Calculated properties

| Compound | Symmetry | System | Functional | Remark | Result | lab value |
|---|---|---|---|---|---|---|
| NiAu4Cu5(110) surface | P4/mmm, no. 123 | 6.2-Å-thick slab | EAM (force field) | - | surface energy 1.37 J/m2 | - |
| HfNi7Mn8 | Cmmm, no. 65 | middle pair | r2SCAN+rVV10 | doubtful: the cells may differ in a second way, such as a distortion that only some of them made, so their differences needn't come from the stated change | density of states within about 0.4 eV of the Fermi level 0.498 states/eV per atom; spin polarisation near the Fermi level -35.75 %; interaction energy of the pair (negative for attraction) -0.362 eV | - |
| Cd2Hg4Zn6Te3Se9 | Fmm2, no. 42 | - | Stillinger-Weber (force field) | - | bulk modulus 60 GPa | - |
| LaPd4In2 | - | (101) film, about 9 Å thick (on the ordered crystal's own axes), with Ga for the outermost In | PBEsol | - | mean distance to the nearest neighbour 2.659 Å; height between the outermost atoms 6.606 Å; distance from a replaced site to the nearest atom of the rest of the film 2.563 Å | - |
| Bi2SSe2(010) surface | Pnma, no. 62 | 6.1-Å-thick slab | HSE06 | - | ionization energy 5.48 eV | - |
| Ge2BiTaO6 | P1 | - | rev-vdW-DF2 | - | mean distance to the nearest neighbour 2.033 Å; mean distance from Ta to its 6 nearest neighbours 2.014 Å | - |
| Na3SbCo2O6(010) surface | C2/m, no. 12 | 13.6-Å-thick slab | r2SCAN+rVV10 | - | largest spin moment on one atom 2.637 μB | - |
| HfVS2Se2 | - | neutral V vacancy in a sheet, 36-atom cell | HSE06 | - | density of states within about 0.4 eV of the Fermi level 0.165 states/eV per atom; spin polarisation near the Fermi level 8.89 %; net spin moment of the cell 4.936 μB; largest spin moment on one atom 1.613 μB | - |
| Mg14MnBi | P-6m2, no. 187 | Cd-on-Mg substitution (Cd_Mg) (next to 2 Bi and 10 Mg), on 1 of 42 sublattice sites | HSE06 | - | density of states within about 0.4 eV of the Fermi level 0.378 states/eV per atom; spin polarisation near the Fermi level -13.96 %; net spin moment of the cell 13.37 μB; largest spin moment on one atom 4.643 μB | - |
| Ca2LaIr(100) surface | Pnma, no. 62 | 7.5-Å-thick slab | mBEEF | - | density of states within about 0.2 eV of the Fermi level 0.921 states/eV per atom | - |
| RhNi4Al5(110) surface | P4/mmm, no. 123 | 8.2-Å-thick slab | MACE-MPA-0 (machine-learned potential) | - | surface energy 1.57 J/m2 | - |
| Sc3RhNi2Sn3(10-10) surface | P-62m, no. 189 | 12.6-Å-thick slab | r2SCAN | - | surface energy 1.61 J/m2 | - |
| InTe | C2/m, no. 12 | neutral Te-site vacancy (V_Te) (site 2 of 3), 36-atom host supercell, In-rich regime | MACE-MPA-0+D3(BJ) (machine-learned potential) | - | formation energy 1.23 eV | - |
| CsYHgSe3(110) surface | Cmcm, no. 63 | 12.2-Å-thick slab | HSE06 | - | calculated smallest direct gap 2.909 eV | bulk CsYHgSe3 (Cmcm): band gap 2.54 eV (single crystal, (001) face, single-crystal optical absorption) |
| ordered K0.5Na0.5RuO3 | C2/c, no. 15 | Ba-on-K substitution (Ba_K), on 1 of 4 sublattice sites | HSE06 | not the ground state; doubtful: two programs disagree under PBEsol | net spin moment of the cell 7 μB | - |
| Rb2CoSe2 | Ibam | neutral Se vacancy, 30-atom cell, from the pure elements | HSE06 | not the ground state; doubtful: it includes the strain energy of another functional's geometry | formation energy 3.62 eV | - |
| NbNi8 | - | (100)-oriented film, parent-cubic {110} orientation, with a thickness of about 11 Å | HSE06 | doubtful | work function 4.37 eV | - |
| MgCN2 | R-3m | - | HSEsol | - | calculated widest gap near the Fermi level 5.023 eV; calculated gap between filled and empty levels 5.023 eV | - |
| Mg4Sc5Au | P4/mmm, no. 123 | neutral Sc-site vacancy (V_Sc) (site 1 of 3), relative to the pure elements, supercell of 40 atoms | PBEsol | - | formation energy 1.47 eV | - |
| TiCrC | R3m | (11-20) surface, 8.9 Å film | MS-B86bl | - | work function 3.05 eV | - |
| Rh4Co | R-3m, no. 166 | - | PBEsol | - | lowest optical phonon at the zone centre (negative if imaginary) 85.04 cm⁻¹ | - |
| Ga2AlAs3 | C2, no. 5 | - | LDA | - | formation energy -0.37 eV/atom | - |
| ordered W0.5Mo0.5SeTe | - | free-standing 2D crystal | HSE06 | - | lattice constant a 3.397 Å; lattice constant b 5.882 Å; height between the outermost atoms 3.626 Å | - |
| alpha-WB(100) surface | I41/amd, no. 141 | 7.8-Å-thick slab | r2SCAN+SOC | - | density of states within about 0.2 eV of the Fermi level 0.542 states/eV per atom | - |